{"compound": "MgBe₂N₂", "space_group": "P3̄m1", "method": "HSE06 hybrid DFT", "calculated bandgap energy [eV]": 5.42}
{"compound": "Ag₂ZnSiO₄", "space_group": "P2₁", "method": "r2SCAN meta-GGA", "calculated bandgap energy [eV]": 1.22}
{"compound": "Ge₂Te₃", "space_group": "P3̄1m", "method": "r2SCAN+rVV10", "calculated bandgap energy [eV]": 0.57}
{"compound": "AsO₂", "space_group": "Pnma", "method": "HSE06 hybrid DFT", "calculated bandgap energy [eV]": 5.52}
{"compound": "SnGeTe2", "space_group": "Pmc21", "method": "HSE06 hybrid DFT", "calculated bandgap energy [eV]": 0.84}
{"compound": "Mg₂ZnO₃", "space_group": "P3̄m1", "method": "HSE06 hybrid DFT", "calculated bandgap energy [eV]": 4.97}
{"compound": "KAcS₂", "space_group": "R3̄m", "method": "HSE06 hybrid DFT", "calculated bandgap energy [eV]": 3.77}
{"compound": "AgScV₂Te₄", "space_group": "Pmna", "method": "HSE06 hybrid DFT", "calculated bandgap energy [eV]": 1.24}
{"compound": "ZnAu₂GeS₄", "space_group": "P4̄", "method": "HSE06 hybrid DFT", "calculated bandgap energy [eV]": 3.40}
{"compound": "Sr2Dy2CuAuTe3Se3", "space_group": "P21/m", "method": "HSE06 hybrid DFT", "remark": "4f levels left out", "calculated bandgap energy [eV]": 1.22}
{"compound": "Li2O2", "space_group": "P-6", "measured": "Li2O2 (P63/mmc): optical gap = 3.0 eV (powder, 295 K, UV/Vis diffuse reflectance)", "method": "HSE06 hybrid DFT", "calculated bandgap energy [eV]": 3.96}
{"compound": "CsCuTe₂SeS", "space_group": "P2₁2₁2₁", "method": "HSE06 hybrid DFT", "calculated bandgap energy [eV]": 1.42}
{"compound": "Ba3(AsO4)2", "space_group": "R-3m", "method": "HSE06 hybrid DFT", "calculated bandgap energy [eV]": 6.33}
{"compound": "HfTa₂C₃", "space_group": "Immm", "method": "r2SCAN meta-GGA", "calculated bandgap energy [eV]": 0.00}
{"compound": "K2HfTe2Cl", "space_group": "P-3m1", "method": "DFT (PBEsol)", "calculated bandgap energy [eV]": 0.00}
{"compound": "K₂BaYSe₃I", "space_group": "P2₁/m", "method": "HSE06 hybrid DFT", "calculated bandgap energy [eV]": 2.87}